First-principles data

MgO6TeTi [P4_2nm, No. 102] / r2SCAN+U, Reuss's bound at 300 K / Reuss bulk modulus at 300 K by r2SCAN+U 175.3 GPa
TiTaO4 [P21/c] / r2SCAN+U, Reuss's bound at 300 K / Reuss bulk modulus at 300 K by r2SCAN+U 220.5 GPa
Cr2NbO14SbY4 [P222_1, No. 17] / r2SCAN+U, Reuss's bound at 300 K / Reuss bulk modulus at 300 K by r2SCAN+U 177.3 GPa
Er2Mo2O7 [P1, No. 1] / r2SCAN+U, Reuss's bound at 300 K / Reuss bulk modulus at 300 K by r2SCAN+U 151.6 GPa
Ac2Cu2O5 [Pbam, No. 55] / r2SCAN+U, Reuss's bound at 300 K / Reuss bulk modulus at 300 K by r2SCAN+U 128.7 GPa
Cs3NiO3 [P2_1/c, No. 14] / r2SCAN+U, Reuss's bound at 300 K / Reuss bulk modulus at 300 K by r2SCAN+U 26.3 GPa
Cd3MnO4 [I4/mmm, No. 139] / r2SCAN+U, Reuss's bound at 300 K / Reuss bulk modulus at 300 K by r2SCAN+U 142.3 GPa
Li7V2O6F3 [C2/m] / r2SCAN+U, Reuss's bound at 300 K / Reuss bulk modulus at 300 K by r2SCAN+U 88.3 GPa
Be2Fe2GeSiO8 [R3] / r2SCAN+U, Reuss's bound at 300 K / Reuss bulk modulus at 300 K by r2SCAN+U 145.8 GPa
O4SmV [P2_1/c, No. 14] / r2SCAN+U, Reuss's bound at 300 K / Reuss bulk modulus at 300 K by r2SCAN+U 111.9 GPa; vs expt.: O4SmV (I41/amd): bulk modulus 129 GPa (powder, high-pressure X-ray diffraction in methanol-ethanol-water)
BeFeSiO4 [R3] / r2SCAN+U, Reuss's bound at 300 K / Reuss bulk modulus at 300 K by r2SCAN+U 150.8 GPa
NiO2 [Fd-3m] / r2SCAN+U, Reuss's bound at 300 K / Reuss bulk modulus at 300 K by r2SCAN+U 119.3 GPa
Cr2O14SbTaY4 [C2/m, No. 12] / r2SCAN+U, Reuss's bound at 300 K / Reuss bulk modulus at 300 K by r2SCAN+U 185.2 GPa
La5Mo4O16 [P1, No. 1] / r2SCAN+U, Reuss's bound at 300 K / Reuss bulk modulus at 300 K by r2SCAN+U 127.6 GPa
BeFeO8Si2Zn2 [R3, No. 146] / r2SCAN+U, Reuss's bound at 300 K / Reuss bulk modulus at 300 K by r2SCAN+U 132.2 GPa
Cr2Li5O12V5 [P1, No. 1] / r2SCAN+U, Reuss's bound at 300 K / Reuss bulk modulus at 300 K by r2SCAN+U 143.5 GPa